Computed values

Formula  Symmetry  System  Method  V/N [Å³/atom]  expt.
zinc-blende Si$_{0.5}$Ge$_{0.5}$  -  pressurized to 4.5 GPa  Tersoff (force field)  20  -
In$_3$Ga$_3$SSe$_5$  Cm  (001) plane strained biaxially by +1.5%  rVV10  28  -
LaIr3Cu2  P6/mmm  -  SG4  16  -
CoSi$_2$  I4/mcm  pressurized to 1.5 GPa  SCAN+rVV10  12  CoSi2 (Fm-3m) at ambient pressure: volume 12.87 Å³/atom (diffraction)
AgHg$_2$InSe$_4$  I-42m  (001) plane strained biaxially by -3%  DFT (LDA)  27  -
Se  Cmcm  -  r²SCAN+D3(BJ)  29  Se (P21/c): volume 30.28 Å³/atom (diffraction)
Ba3Ca2Bi2O2  P-4m2  -  DFT-PBEsol  30  -
MgMoN$_2$  P6$_3$/mmc  under uniaxial strain of +2% in the [0001] direction  PET-OMat-S (machine-learned potential)  10  unstrained MgMoN2 (P63/mmc): volume 9.68 Å³/atom (298 K, diffraction)
Ca$_3$Al$_4$Cd$_2$  P-62m  -  DFT-r2SCAN  23  -
In4S5Te  C2/m  -  DFT-HSE06  25  -
Zr7Mo  P4/mmm  -  MS-B86bl  22  -
MgCdO2  R3m  at 4 GPa  DFT-PBEsol  14  -
NbZrCN  R3m  -  MACE-MPA-0 (machine-learned potential)  12  -
V4Co4SiGe3  P-43m  -  DFT-HSE06  13  -
LaInSe$_2$  Pmn2$_1$  -  PET-OMat-S (machine-learned potential)  27  -
ordered AgIn$_{0.5}$Ga$_{0.5}$O$_2$  P-6m2  -  DFT-PBEsol  13  -